Calculated properties

With GGA-PBEsol, we obtain for intermetallic Lu2PdAg (space group P4/mmm) a volume of 20.5 Å³ per atom.

With GGA-PBEsol, we obtain for intermetallic Fe8Co2InSn (space group I4/mmm) a magnetic moment of 1.73 μB per atom.

Calculations on intermetallic Ti3RhCo2 (space group P4/mmm) with MGGAC yield a density of states within about 0.4 eV of the Fermi level of 0.769 states/eV per atom and a spin polarisation near the Fermi level of 50.42 %.

Calculations on zinc telluride (ZnTe) (space group F-43m) with GGA-PBEsol yield a mean lattice thermal conductivity at 300 K of 21.90 W/(m K) and a mean lattice thermal conductivity at 300 K with a single isotope of each element of 23.10 W/(m K). Experimentally, it has a thermal conductivity of 18 W/(m K) (300 K).

With mBEEF, we obtain for intermetallic YZrIr2Al (space group F222) a density of states within about 0.4 eV of the Fermi level of 0.682 states/eV per atom.

With BEEF-vdW, we obtain for Y2Si2S7 (space group C2/m) a hole mass (harmonic mean over directions) of 1.026 m_e.

With evGW0@PBEsol, we obtain for titanium tin sulfide (TiSnS4) (space group I-4) a theoretical band gap of 2.68 eV.

With PBEsol+DMFT, we obtain for Ca2Rh2Zn (space group Immm) a largest lasting moment of a d shell in the paramagnet of 0.060 μB, a largest instantaneous moment of a d shell of 0.975 μB and a mass enhancement of the quasiparticles of 1.091.

With PET-MAD-S 1.6 (machine-learned potential), we obtain for GaGe2In2S6Sc (space group C2) a lowest optical phonon at the zone centre (negative if imaginary) of -126.9 cm⁻¹.

With EAM (force field), we obtain for TaPt (space group P4/mmm) (remark: doubtful: it relaxed to a cell whose proportions differ from the given one's by over 8%) an elastic constant C11 of 350.9 GPa, an elastic constant C12 of 91.99 GPa, an elastic constant C13 of 151.4 GPa, an elastic constant C33 of 243.7 GPa and an elastic constant C44 of 40.60 GPa.

With AM05, we obtain for beryllium magnesium telluride (BeMg3Te4) (space group Cm) a formation energy of -0.64 eV per atom.

Calculations on cadmium mercury telluride (CdHgTe2) (space group Pmn21) with r²SCAN yield a theoretical band gap of 0.34 eV.

With PET-OMAD-S (machine-learned potential), we obtain for SeSnTe3Zn3 (space group R3m) (remark: without LO-TO splitting) a highest zone-center phonon of 186 cm⁻¹.

Calculations on Al2As3Ga2P (space group Pmm2) with HSE yield a theoretical band gap of 1.96 eV.

With PET-OMat-S (machine-learned potential), we obtain for intermetallic Li3ScBi2 (space group P-3m1) (remark: without LO-TO splitting) a highest zone-center phonon of 368 cm⁻¹.

With GGA-PBEsol, we obtain for Cl4Cs2I2Te (space group I4/m) a theoretical band gap of 1.67 eV.

With N12, we obtain for CuOSeY (space group P4/nmm) an electron effective mass of 0.24 electron masses.

With r²SCAN, we obtain for LiFeO3 (space group R-3) a largest spin moment on one atom of 2.378 μB.

With PET-OMat-S+D3(BJ) (machine-learned potential), we obtain for GeSSe3Sn (space group P3m1) (remark: without LO-TO splitting) a highest zone-center phonon of 326 cm⁻¹.

Calculations on TaN (space group P-62m) with HSEsol yield a lowest optical phonon at the zone centre (negative if imaginary) of 156.5 cm⁻¹.

With r²SCAN+D3(BJ), we obtain for lithium sulfide (Li2S) (space group Pnma) (-1.5% biaxial strain parallel to (100)) a volume of 13.5 Å³ per atom. Experiment gives unstrained Li2S (Fm-3m) a volume of 15.62 Å³/atom (diffraction).

With r²SCAN, we obtain for intermetallic Al5Sn (space group Cmmm) a lowest optical phonon at the zone centre (negative if imaginary) of 47.99 cm⁻¹.

With MACE-MPA-0 (machine-learned potential), we obtain for intermetallic Zn3LaAl8 (space group P3m1) a lowest optical phonon at the zone centre (negative if imaginary) of -50.70 cm⁻¹.

With mBJ, we obtain for LiAlSe2 (space group I-42d) a theoretical band gap of 4.14 eV. In the lab, LiAlSe2 (Pna21) shows a band gap of 3.6 eV (powder, optical band gap).

Calculations on Mg2Sc2Pt4B (space group I4/mmm) with MGGAC yield a density of states within about 0.2 eV of the Fermi level of 0.414 states/eV per atom.

With HSE, we obtain for intermetallic AuCu2Zn (space group P4/mmm) a bulk modulus of 127 GPa.

With HSE, we obtain for intermetallic Nb2V3Fe (space group R-3m) (-1.5% biaxial strain parallel to (0001)) (remark: doubtful: the k-mesh, or the interpolation on it, may be too coarse) a density of states within about 0.2 eV of the Fermi level of 0.503 states/eV per atom.

With MACE-MPA-0 (machine-learned potential), we obtain for Ba4PSb3Zn2 (space group Cm) a shear modulus (Hill average) of 16.32 GPa, a Young's modulus (Hill average) of 42.34 GPa, a Poisson's ratio (Hill average) of 0.298, a longitudinal speed of sound in a polycrystal of 3.306 km/s, a transverse speed of sound in a polycrystal of 1.775 km/s and an elastic Debye temperature of 181.2 K.

With r²SCAN, we obtain for Al2CO (space group I-42d) a volume of 11.2 Å³ per atom.

With GGA-PBEsol, we obtain for As4CsKMg4Rb2 (space group I4mm) (remark: without LO-TO splitting) a highest zone-center phonon of 305 cm⁻¹.

Calculations on strontium cobalt oxide (SrCoO2) (space group P3121) with rev-vdW-DF2 yield a magnetic moment of 0.75 μB per atom.

With GGA-PBEsol, we obtain for ScSe (space group P63mc) a formation energy of -1.19 eV per atom.